Calculated properties

Compound & Symmetry & Case & Functional & Result & experiment \\
\hline
yttrium scandium indium nitride YSc2InN4 & I-4m2 & -2% biaxial strain in the (001) plane & GGA-PBE & strain energy 11.68 meV atom⁻¹; average in-plane stress (σxx + σyy)/2 (tensile > 0) -7.537 GPa & - \\
AuSbSn2 & P-3m1 & - & PET-OMat-S (machine-learned potential) & formation enthalpy -0.03 eV per atom & - \\
lithium palladium hydride Li2PdH4 & I4/mmm & +1.5% biaxial strain in the (001) plane & MACE-MPA-0 (machine-learned potential) & strain energy 1.141 meV atom⁻¹; average in-plane stress (σxx + σyy)/2 (tensile > 0) 1.221 GPa & - \\
hafnium zirconium sulfide HfZr3S8 & P-4m2 & - & DFT-LDA & average volume per atom 19.5 A^3/atom & - \\
Ag5FCl4 & I4/mmm & +3% biaxial strain in the (100) plane & GFN1-xTB (tight binding) & strain energy 8.199 meV atom⁻¹; average in-plane stress (σxx + σyy)/2 (tensile > 0) 1.962 GPa & - \\
tungsten titanium vanadium carbide WTi2V2C5 & R3m & +1.6% biaxial strain in the (0001) plane & GGA-PBE & density of states N(E) averaged over approximately EF ± 0.2 eV 0.361 states/eV per atom; strain energy 9.001 meV atom⁻¹; average in-plane stress (σxx + σyy)/2 (tensile > 0) 9.100 GPa & - \\
L12 Ni3Mn & - & -1% biaxial strain in the (111) plane & MACE-MPA-0 (machine-learned potential) & average volume per atom 11.3 A^3/atom & unstrained Ni3Mn (Pm-3m): volume = 11.60 Å³/atom (diffraction) \\
HfZrW2Mo2 intermetallic & Imm2 & +1.5% biaxial strain in the (001) plane & PBE+SOC & density of states N(E) averaged over approximately EF ± 0.2 eV 0.506 states/eV per atom & - \\
chromium gallium aluminum carbide Cr4GaAlC2 & P-6m2 & -0.5% biaxial strain in the (0001) plane & GGA-PBEsol & density of states N(E) averaged over approximately EF ± 0.2 eV 0.814 states/eV per atom & - \\
manganese telluride & P63/mmc & +1.5% biaxial strain in the (11-20) plane, other dimensions held & GGA-PBEsol & mean nearest-neighbour distance 2.788 Å; shortest Mn–neighbor distance in the first coordination shell 2.788 Å; maximum first-shell Mn–neighbour separation r_max 3.141 Å & - \\
strontium tin titanium selenide SrSnTi2Se6 & P4/mmm & at 4.5 GPa & PET-OMAD-S (machine-learned potential) & average volume per atom 22.6 A^3/atom & - \\
In6Ga2Te7S & Amm2 & at 2 GPa & r²SCAN & lattice parameter a 6.824 Å; lattice parameter b 11.68 Å; unit-cell edge length c 11.69 Å; D_calc 6.251 g/cm^3; mean nearest-neighbour distance 2.813 Å; shortest In–neighbor distance in the first coordination shell 2.493 Å & - \\